DFT results

- GaAl<sub>2</sub>Au<sub>3</sub>S<sub>6</sub> (#8): revPBE mean atomic volume 25 Å^3/atom
- TiSc<sub>2</sub>BaO<sub>6</sub> (#155), at 10 GPa: rigid-ion Morse (force field) mean atomic volume 12 Å^3/atom
- tungsten mononitride (#186), started as wurtzite: PET-OMAD-S (machine-learned potential) mean atomic volume 12 Å^3/atom [experimental value: WN (P-6m2): volume = 10.23 Å³/atom (diffraction)]
- Hf<sub>2</sub>ZrBa<sub>3</sub>O<sub>9</sub> (#164): r2SCAN meta-GGA mean atomic volume 15 Å^3/atom